BaMg2As2 in I4/mmm by HSE => calculated smallest valence-to-conduction band separation at the same k-point 1.71 eV
Li2CdSiS4 in Pna21 by HSEsol => calculated smallest valence-to-conduction band separation at the same k-point 3.96 eV, mass per unit volume 2.89 g/cm^3; vs experiment: Li2CdSiS4 (Pmn21): band gap 3.76 eV; Li2CdSiS4 (orthorhombic, Pmn21): density 2.88 g/cm³ (X-ray density)